Calculated properties

Formula; Space group; Functional; Cell volume per atom [A^3/atom]; experiment
orthorhombic TiNbGa2; Pmmm, no. 47; MACE-MPA-0 (machine-learned potential); 16.1; -
monoclinic TaMoSe4; Cm, no. 8; rVV10; 22.0; -
tetragonal AlBP2; P-4m2, no. 115; r2SCAN+D3(BJ); 15.6; -
CuAu-ordered GaAlAs2; -; PBEsol; 23.0; -
cubic antiperovskite Ca3NSb; -; r²SCAN; 23.0; volume = 22.87 Å³/atom (diffraction)
pyrite palladium diselenide; -; PET-OMat-S (machine-learned potential); 20.6; PdSe2 (Pbca): volume = 21.20 Å³/atom (diffraction)
tetragonal In2AlSb3; I-4m2, no. 119; SevenNet-0 (machine-learned potential); 34.4; -
tetragonal lithium nitride hydride; I4_1/a, no. 88; PBEsol; 9.5; volume = 9.79 Å³/atom (293 K, diffraction)
tetragonal bismuth oxyselenide; I4/mmm, no. 139; SevenNet-0+D3(BJ) (machine-learned potential); 18.4; volume = 18.49 Å³/atom (diffraction)
monoclinic LaY3O6; Cm, no. 8; PBEsol; 14.0; -
orthorhombic ZnBi2O6; Pmn2_1, no. 31; MACE-MPA-0 (machine-learned potential); 14.1; -
hexagonal LaZn3Si2; P6/mmm, no. 191; PBEsol; 17.6; -